According to GW (G0W0 from HSE06), tetragonal I6 In1 Se1 Tl1 (space group #82) has a theoretical smallest direct gap of 2.393 eV.
According to HSE, hexagonal Au1 Ba4 Cu3 (space group #187) has a theoretical band gap of 0.0 eV.
According to HSE, InZnRhO4 (space group Imma) has a volume of 12 Å³/atom.
At the GGA-PBEsol level, trigonal Co4 Fe3 Ge2 (space group #164) shows an elastic constant C13 of 120.7 GPa, an elastic constant C33 of 393.3 GPa, an elastic constant C44 of 77.30 GPa, a largest spin moment on one atom of 2.781 μB, a Poisson's ratio (Hill average) of 0.321 and a longitudinal speed of sound in a polycrystal of 6.048 km/s.
At the LDA level, VFeSb (space group P63/mmc) (remark: doubtful) shows a volume of 14 Å³/atom.
According to HSE, cubic Ge1 O5 Sr3 (space group #215) has a theoretical band gap of 3.9 eV.
In the lab, SrO (Fm-3m) shows a band gap of 5.7 eV. According to DD-r2SCANH, B1 SrO has a theoretical band gap of 6.1 eV.
According to PET-OMat-S (machine-learned potential), rhombohedral Al6 Fe2 Ti1 Zr3 (space group #160) has a shear modulus (Hill average) of 68.97 GPa, a Young's modulus (Hill average) of 173.3 GPa, a highest zone-centre vibration of the computed cell of 463.3 cm⁻¹, an energy of mixing from Zr2FeAl3 and Ti2FeAl3 in the R-3m structure of 4.616 meV/atom, a Poisson's ratio (Hill average) of 0.256 and a longitudinal speed of sound in a polycrystal of 6.487 km/s.
At the r2SCAN+SOC level, orthorhombic Al1 Ga3 Lu1 Ti2 (space group #42) shows an energy of formation of -0.6 eV/atom.
According to GGA-PBEsol, monoclinic Ba1 Cs2 S1 Se3 Zn2 (space group #8) has a mean electron mass of 0.26 m_e.
According to GGA-PBEsol, Zr3Cu2AuAl3 (space group P-62m) has a bulk modulus of 136 GPa.
According to LDA, trigonal Pt1 S1 Te3 Ti1 (space group #156) (remark: doubtful: it includes the strain energy of another functional's geometry) has an energy of formation of -0.6 eV/atom.
At the HSE level, monoclinic Hf1 Lu3 Pd4 (space group #8) (remark: without LO-TO splitting) shows a top optical phonon of 156 cm-1.
According to r²SCAN, tetragonal Al1 As8 Ga3 In4 (space group #115) (in the unit cell of In4Ga3AlSb8) has a mean distance to the nearest neighbour of 2.719 Å and a mean distance from the As site to its 4 nearest neighbours of 2.751 Å.
At the HSE level, monoclinic Br2 Cl1 H1 Na4 (space group #10) shows a theoretical smallest direct gap of 4.913 eV.
According to HSE, orthorhombic Al2 Ga3 P5 (space group #44) has a theoretical smallest direct gap of 2.352 eV.
In the lab, HO (P41212) at ambient pressure shows a volume of 8.24 Å³/atom (diffraction). According to HSE06+D3, solid hydrogen peroxide (HO) (at 8 gigapascals) has a volume of 6 Å³/atom.
At the r²SCAN level, trigonal Cs1 F6 K1 P1 (space group #156) (remark: doubtful: it relaxed to a cell whose proportions differ from the given one's by over 8%; without LO-TO splitting) shows a top optical phonon of 611 cm-1.
According to HSE, tetragonal Mg1 Ni2 Sc1 Y1 (space group #119) has a theoretical band gap of 0.0 eV.
At the HSE level, cubic Ag7 Si1 (space group #225) shows an energy of formation of 0.1 eV/atom.
At the GGA-PBEsol level, cubic Co1 Ge1 Mn2 (space group #216) (ε_[001] = -1.5%, uniaxial) shows a density of states within about 0.2 eV of the Fermi level of 0.817 states/eV per atom, a mean Fermi velocity of 1.254 10⁵ m/s, a spin polarisation near the Fermi level of 97.23 %, a largest spin moment on one atom of 2.623 μB, an energy relative to the unstrained cell of 0.900 meV/atom and a uniaxial stress, positive in tension of -1.930 GPa.
Experiment gives unstrained P (A17, Cmce) a band gap of 0.3 eV. At the OFR2 level, monoclinic P (space group #10) (ε_[010] = +0.5%, uniaxial) (remark: doubtful: the gap is so narrow that the bands may be crossed or inverted) shows a theoretical smallest direct gap of 0.293 eV.
According to PET-OMat-S (machine-learned potential), ScPdCu4 (space group F-43m) has a volume of 14 Å³/atom.
At the r²SCAN level, ZrTiTa2Si2 (space group P4mm) shows a theoretical band gap of 0.0 eV.